First-principles data

Q: What does PBEsol give for Ni8AgIn3 in P-6m2?
A: The volume is 13.2 Å³/atom.

Q: What does r²SCAN+rVV10 give for PtNi₂Te₃Se₃ in R3?
A: The volume is 21.1 Å³/atom.

Q: What does HSE06 give for BaSrYVO₆ in I4̄?
A: The volume is 13.5 Å³/atom.

Q: What does MACE-MPA-0 (machine-learned potential) give for Sc2S3 in Fddd?
A: The volume is 21.4 Å³/atom.

Q: What does LAK give for MoRu4Al3 in P4/mmm?
A: The volume is 14.0 Å³/atom.

Q: What does r²SCAN give for Li₈Cu in I4/mmm (-2% biaxial strain in the (100) plane) (remark: doubtful)?
A: The volume is 17.4 Å³/atom.

Task: estimate the PET-OMat-S (machine-learned potential) result for HfTi₂Fe₃Rh₃Ga₃ in Imm2.
Answer: volume 13.8 Å³/atom

Q: What does HSE06 give for K₄NiPdS₄ in C2/m (-1.2% biaxial strain in the (001) plane)?
A: The volume is 23.3 Å³/atom.

Task: estimate the r²SCAN result for yttrium platinum borocarbide in I4/mmm.
Answer: volume 12.8 Å³/atom

Task: estimate the PBEsol result for LuPt₂Al₂ in P4/nmm.
Answer: volume 17.6 Å³/atom

When unstrained YGa (Cmcm) is measured, the volume is 23.79 Å³/atom (diffraction).
Q: What does PBEsol give for YGa in Cmcm (+1% uniaxial strain along [100])?
A: The volume is 23.2 Å³/atom.

Q: What does PET-OMat-S+D3(BJ) (machine-learned potential) give for InGaWO₆ in P3̄1c?
A: The volume is 11.7 Å³/atom.